Simulation summary

Within rigid-ion Morse (force field), Zn2SnSiO6 [R3] is found to have a Voigt–Reuss–Hill shear modulus of 67.76 GPa, a VRH-averaged elastic modulus E of 178.0 GPa, an elastic tensor component C<sub>11</sub> of 325.7 GPa, an elastic tensor component C<sub>12</sub> of 140.6 GPa, an elastic tensor component C<sub>13</sub> of 67.83 GPa and an elastic tensor component C<sub>33</sub> of 255.9 GPa.
Within PET-OMat-S (machine-learned potential), Co<sub>2</sub>Ni<sub>3</sub>Si<sub>10</sub> [#139] is found to have a Voigt–Reuss–Hill shear modulus of 49.91 GPa, a VRH-averaged elastic modulus E of 134.6 GPa, an elastic tensor component C<sub>11</sub> of 223.0 GPa, an elastic tensor component C<sub>12</sub> of 97.64 GPa, an elastic tensor component C<sub>13</sub> of 124.2 GPa and an elastic tensor component C<sub>33</sub> of 191.6 GPa.
Within EAM (force field), B2 CoAl [#221] (on the lattice of CoFe) is found to have a Voigt–Reuss–Hill shear modulus of 70.92 GPa, a VRH-averaged elastic modulus E of 195.4 GPa, an elastic tensor component C<sub>11</sub> of 299.3 GPa, an elastic tensor component C<sub>12</sub> of 249.9 GPa, an elastic tensor component C<sub>44</sub> of 138.7 GPa and an isotropic Poisson ratio (VRH) of 0.378. In experiments on unstrained CoAl (B2, Pm-3m), the Young's modulus is 300 GPa (250 K).
Within MACE-MPA-0 (machine-learned potential), WRe [#65] is found to have a Voigt–Reuss–Hill shear modulus of 114.3 GPa, a VRH-averaged elastic modulus E of 307.5 GPa, an isotropic Poisson ratio (VRH) of 0.345, a v<sub>L</sub> (polycrystal) of 4.922 km s⁻¹, a polycrystalline transverse sound velocity of 2.393 km s⁻¹ and a θ<sub>D</sub> from elastic constants of 321.8 K. Measurements on W0.50Re0.50 (alloy, D8b (sigma), P42/mnm) find a Debye temperature of 327 K (calorimetric, low-temperature limit).
In3P2As [Imm2] was studied in r²SCAN+D3(BJ)-ATM, where its Voigt–Reuss–Hill shear modulus equals 32.57 GPa, its VRH-averaged elastic modulus E equals 84.03 GPa, its isotropic Poisson ratio (VRH) equals 0.290, its empirically estimated Vickers hardness equals 4.918 GPa and its v<sub>L</sub> (polycrystal) equals 4.667 km s⁻¹.
Within MACE-MPA-0 (machine-learned potential), Ni<sub>3</sub>Hg<sub>2</sub>Ga [#123] is found to have a Voigt–Reuss–Hill shear modulus of 36.63 GPa, a VRH-averaged elastic modulus E of 99.58 GPa, an elastic tensor component C<sub>11</sub> of 143.2 GPa, an elastic tensor component C<sub>12</sub> of 107.1 GPa, an elastic tensor component C<sub>13</sub> of 104.4 GPa and an elastic tensor component C<sub>33</sub> of 144.5 GPa.
Within PET-OMat-S (machine-learned potential), HgMgSeTe [#123] is found to have a Voigt–Reuss–Hill shear modulus of 23.88 GPa, a VRH-averaged elastic modulus E of 61.97 GPa, an elastic tensor component C<sub>11</sub> of 90.90 GPa, an elastic tensor component C<sub>12</sub> of 41.66 GPa, an elastic tensor component C<sub>13</sub> of 31.35 GPa and an elastic tensor component C<sub>33</sub> of 73.58 GPa.
HgBiAlTe<sub>4</sub> [#82] was studied in PET-OMAD-S (machine-learned potential), where its Voigt–Reuss–Hill shear modulus equals 6.09 GPa, its VRH-averaged elastic modulus E equals 16.94 GPa, its elastic tensor component C<sub>11</sub> equals 40.98 GPa, its elastic tensor component C<sub>12</sub> equals 30.78 GPa, its elastic tensor component C<sub>13</sub> equals 18.60 GPa and its elastic tensor component C<sub>33</sub> equals 26.71 GPa.
Within PET-OMAD-S (machine-learned potential), YIn<sub>5</sub>N<sub>6</sub> [#10] is found to have a Voigt–Reuss–Hill shear modulus of 91.49 GPa, a VRH-averaged elastic modulus E of 230.7 GPa, an isotropic Poisson ratio (VRH) of 0.261, a v<sub>L</sub> (polycrystal) of 5.931 km s⁻¹, a polycrystalline transverse sound velocity of 3.375 km s⁻¹ and a θ<sub>D</sub> from elastic constants of 476.6 K.
Within PET-MAD-S 1.6 (machine-learned potential), SnSe [Fm-3m] (on the lattice of GeSe) is found to have a Voigt–Reuss–Hill shear modulus of 25.97 GPa, a VRH-averaged elastic modulus E of 72.33 GPa, an elastic tensor component C<sub>11</sub> of 267.7 GPa, an elastic tensor component C<sub>12</sub> of 34.86 GPa, an elastic tensor component C<sub>44</sub> of 2.39 GPa and an isotropic Poisson ratio (VRH) of 0.393. In experiments on unstrained SnSe (Pnma), the shear modulus is 9.7 GPa (ultrasonic pulse echo). In experiments on unstrained SnSe (α, Pnma), the Young's modulus is 39 GPa and the Poisson's ratio is 0.22.
Cu3Au-type LiAu<sub>3</sub> was studied in GGA-PBEsol, where its Voigt–Reuss–Hill shear modulus equals 35.45 GPa, its VRH-averaged elastic modulus E equals 97.50 GPa, its elastic tensor component C<sub>11</sub> equals 161.3 GPa, its elastic tensor component C<sub>12</sub> equals 114.4 GPa, its elastic tensor component C<sub>44</sub> equals 46.76 GPa and its isotropic Poisson ratio (VRH) equals 0.375.
TiMnFe<sub>4</sub> [#187] was studied in MACE-MPA-0 (machine-learned potential), where its Voigt–Reuss–Hill shear modulus equals 81.26 GPa, its VRH-averaged elastic modulus E equals 198.4 GPa, its elastic tensor component C<sub>11</sub> equals 237.8 GPa, its elastic tensor component C<sub>12</sub> equals 73.22 GPa, its elastic tensor component C<sub>13</sub> equals 51.62 GPa and its elastic tensor component C<sub>33</sub> equals 238.4 GPa.
Within Stillinger-Weber (force field), HgZn<sub>3</sub>Te<sub>4</sub> [#156] is found to have a Voigt–Reuss–Hill shear modulus of 18.52 GPa, a VRH-averaged elastic modulus E of 49.40 GPa, an elastic tensor component C<sub>11</sub> of 78.76 GPa, an elastic tensor component C<sub>12</sub> of 38.47 GPa, an elastic tensor component C<sub>13</sub> of 34.15 GPa and an elastic tensor component C<sub>33</sub> of 74.88 GPa.
Within MACE-MPA-0 (machine-learned potential), Cd<sub>4</sub>HgTe<sub>5</sub> [#44] is found to have a Voigt–Reuss–Hill shear modulus of 12.32 GPa, a VRH-averaged elastic modulus E of 32.94 GPa, an isotropic Poisson ratio (VRH) of 0.337, a v<sub>L</sub> (polycrystal) of 2.938 km s⁻¹, a polycrystalline transverse sound velocity of 1.457 km s⁻¹ and a θ<sub>D</sub> from elastic constants of 146.3 K.
PbSiGe<sub>2</sub> [#115] was studied in PET-OMat-S (machine-learned potential), where its Voigt–Reuss–Hill shear modulus equals 24.35 GPa, its VRH-averaged elastic modulus E equals 62.57 GPa, its elastic tensor component C<sub>11</sub> equals 82.54 GPa, its elastic tensor component C<sub>12</sub> equals 29.35 GPa, its elastic tensor component C<sub>13</sub> equals 35.82 GPa and its elastic tensor component C<sub>33</sub> equals 69.21 GPa.
YBr [#164] was studied in rVV10 (remark: doubtful: the cell is unstable against strain in DFT), where its Voigt–Reuss–Hill shear modulus equals 9.75 GPa, its VRH-averaged elastic modulus E equals 26.32 GPa, its elastic tensor component C<sub>11</sub> equals 54.57 GPa, its elastic tensor component C<sub>12</sub> equals 33.02 GPa, its elastic tensor component C<sub>13</sub> equals 12.12 GPa and its elastic tensor component C<sub>33</sub> equals 45.80 GPa.
Within PET-OMat-S+D3(BJ) (machine-learned potential), Cd4SSeTe2 [Pm, #6] is found to have a Voigt–Reuss–Hill shear modulus of 11.97 GPa, a VRH-averaged elastic modulus E of 33.02 GPa, an isotropic Poisson ratio (VRH) of 0.379, a v<sub>L</sub> (polycrystal) of 3.337 km s⁻¹, a polycrystalline transverse sound velocity of 1.473 km s⁻¹ and a θ<sub>D</sub> from elastic constants of 158.1 K.
Ba<sub>2</sub>TiTaO<sub>6</sub> [#123] was studied in PET-OMat-S (machine-learned potential), where its Voigt–Reuss–Hill shear modulus equals 96.60 GPa, its VRH-averaged elastic modulus E equals 240.7 GPa, its elastic tensor component C<sub>11</sub> equals 309.9 GPa, its elastic tensor component C<sub>12</sub> equals 95.97 GPa, its elastic tensor component C<sub>13</sub> equals 89.76 GPa and its elastic tensor component C<sub>33</sub> equals 257.4 GPa.
In<sub>4</sub>Al<sub>2</sub>P<sub>3</sub>As<sub>3</sub> [#8] was studied in PET-OMat-S (machine-learned potential), where its Voigt–Reuss–Hill shear modulus equals 31.81 GPa and its VRH-averaged elastic modulus E equals 81.00 GPa.
Within SevenNet-0 (machine-learned potential), Zr<sub>6</sub>CoZn [#200] is found to have a Voigt–Reuss–Hill shear modulus of 16.01 GPa, a VRH-averaged elastic modulus E of 45.26 GPa, an elastic tensor component C<sub>11</sub> of 112.9 GPa, an elastic tensor component C<sub>12</sub> of 73.80 GPa and an elastic tensor component C<sub>44</sub> of 14.00 GPa.
Within GGA-PBEsol, α-Mg<sub>3</sub>Sb<sub>2</sub> is found to have a Voigt–Reuss–Hill shear modulus of 19.78 GPa, a VRH-averaged elastic modulus E of 51.89 GPa, an elastic tensor component C<sub>11</sub> of 77.57 GPa, an elastic tensor component C<sub>12</sub> of 39.85 GPa and an elastic tensor component C<sub>13</sub> of 24.02 GPa. Measurements on Mg3Sb2 (P-3m1) find a shear modulus of 15.7 GPa (resonant ultrasound spectroscopy) and a Young's modulus of 41 GPa (approximate value).
SnWS4 [P2/m] was studied in rev-vdW-DF2, where its Voigt–Reuss–Hill shear modulus equals 28.09 GPa and its VRH-averaged elastic modulus E equals 68.51 GPa.
Within r²SCAN, Sc<sub>2</sub>GaN<sub>3</sub> [#187] is found to have a Voigt–Reuss–Hill shear modulus of 76.15 GPa, a VRH-averaged elastic modulus E of 199.4 GPa, an isotropic Poisson ratio (VRH) of 0.309, a v<sub>L</sub> (polycrystal) of 7.897 km s⁻¹ and a polycrystalline transverse sound velocity of 4.148 km s⁻¹.
Within SevenNet-0 (machine-learned potential), Zn<sub>2</sub>SeTe [#31] is found to have a Voigt–Reuss–Hill shear modulus of 16.26 GPa, a VRH-averaged elastic modulus E of 43.80 GPa, an isotropic Poisson ratio (VRH) of 0.347, a v<sub>L</sub> (polycrystal) of 3.627 km s⁻¹, a polycrystalline transverse sound velocity of 1.755 km s⁻¹ and a θ<sub>D</sub> from elastic constants of 196.9 K.
Within PET-MAD-S 1.6 (machine-learned potential), HfZrSiPd [#6] is found to have a Voigt–Reuss–Hill shear modulus of 43.14 GPa, a VRH-averaged elastic modulus E of 117.5 GPa, an isotropic Poisson ratio (VRH) of 0.362, a v<sub>L</sub> (polycrystal) of 4.655 km s⁻¹, a polycrystalline transverse sound velocity of 2.166 km s⁻¹ and a θ<sub>D</sub> from elastic constants of 275.8 K.
Within PET-OMat-S (machine-learned potential), Cu6S5Te [P3m1] is found to have a Voigt–Reuss–Hill shear modulus of 12.10 GPa, a VRH-averaged elastic modulus E of 34.48 GPa, an elastic tensor component C<sub>11</sub> of 84.67 GPa, an elastic tensor component C<sub>12</sub> of 68.33 GPa, an elastic tensor component C<sub>13</sub> of 65.94 GPa and an elastic tensor component C<sub>33</sub> of 125.4 GPa.
Within GFN1-xTB (tight binding), zinc blende SiGe is found to have a Voigt–Reuss–Hill shear modulus of 39.19 GPa, a VRH-averaged elastic modulus E of 100.4 GPa, an elastic tensor component C<sub>11</sub> of 114.5 GPa, an elastic tensor component C<sub>12</sub> of 57.32 GPa, an elastic tensor component C<sub>44</sub> of 48.41 GPa and an isotropic Poisson ratio (VRH) of 0.281.
ZnHgSSe [#160] was studied in MACE-MPA-0 (machine-learned potential), where its Voigt–Reuss–Hill shear modulus equals 19.18 GPa, its VRH-averaged elastic modulus E equals 51.30 GPa, its elastic tensor component C<sub>11</sub> equals 80.95 GPa, its elastic tensor component C<sub>12</sub> equals 37.30 GPa, its elastic tensor component C<sub>13</sub> equals 33.41 GPa and its elastic tensor component C<sub>33</sub> equals 104.4 GPa.
ScIn<sub>3</sub>N<sub>4</sub> [#221] was studied in GGA-PBEsol, where its Voigt–Reuss–Hill shear modulus equals 105.9 GPa, its VRH-averaged elastic modulus E equals 263.9 GPa, its elastic tensor component C<sub>11</sub> equals 284.8 GPa, its elastic tensor component C<sub>12</sub> equals 117.1 GPa and its elastic tensor component C<sub>44</sub> equals 123.9 GPa.
Within SevenNet-0 (machine-learned potential), LiAgH<sub>2</sub>O<sub>2</sub> [#28] (remark: doubtful: it relaxed to a cell whose proportions differ from the given one's by over 8%) is found to have a Voigt–Reuss–Hill shear modulus of 15.25 GPa, a VRH-averaged elastic modulus E of 38.83 GPa, an isotropic Poisson ratio (VRH) of 0.273, a v<sub>L</sub> (polycrystal) of 3.519 km s⁻¹, a polycrystalline transverse sound velocity of 1.966 km s⁻¹ and a θ<sub>D</sub> from elastic constants of 298.1 K.
Ga<sub>3</sub>AlPBi<sub>3</sub> [#8] was studied in PET-MAD-S 1.6 (machine-learned potential), where its Voigt–Reuss–Hill shear modulus equals 27.77 GPa, its VRH-averaged elastic modulus E equals 69.62 GPa, its isotropic Poisson ratio (VRH) equals 0.254, its v<sub>L</sub> (polycrystal) equals 3.619 km s⁻¹, its polycrystalline transverse sound velocity equals 2.079 km s⁻¹ and its θ<sub>D</sub> from elastic constants equals 224.1 K.
BaWP<sub>2</sub>O<sub>8</sub> [#12] was studied in MACE-MPA-0 (machine-learned potential), where its Voigt–Reuss–Hill shear modulus equals 26.46 GPa and its VRH-averaged elastic modulus E equals 68.39 GPa.